Calculated properties

* HfTe5 in Cmcm: vdW-DF3-opt2 volume per atom 33.0 Å3/atom; vs expt.: volume 32.95 Å³/atom (diffraction)
* (131)-oriented Sc₃SiTe₂ surface in C2/m: r²SCAN electron work function 3.66 eV
* Cs₂NaAlP₂ in Ibam: r2SCAN+rVV10 magnetic moment per atom 0.00 μ_B/atom
* TaFeAs in Pnma, (101) surface: r²SCAN γ_surf 1.83 J/m²